Simulation summary

BEEF-vdW run on lanthanum nickel antimonide (LaNiSb) [P6_3/mmc] finished: volume = 24.2 Å³ per atom
DFT (PBEsol) run on Rh2RuAl4 intermetallic [R3m] finished: volume = 14.3 Å³ per atom
PET-OMat-S (machine-learned potential) run on gold indium sulfide (AuInS2) [I-42d] finished: volume = 24.9 Å³ per atom
HSE06+D3(BJ) run on C4H20B4Br2N2O6 [P-1], under 3 GPa finished: volume = 8.3 Å³ per atom
HSE06 hybrid DFT run on rubidium fluoride (RbF) [R3m] finished: volume = 23.0 Å³ per atom; vs lab value: RbF (Fm-3m): volume = 22.43 Å³/atom (diffraction)
DFT (PBEsol) run on Mn2Pd3Ni5 intermetallic [P4/mmm] finished: volume = 12.2 Å³ per atom
DFT (PBEsol) run on Cd6K3Rb3AsP5 [P31m] finished: volume = 28.5 Å³ per atom
TM run on Cd4OTe3 [P3m1] finished: volume = 29.4 Å³ per atom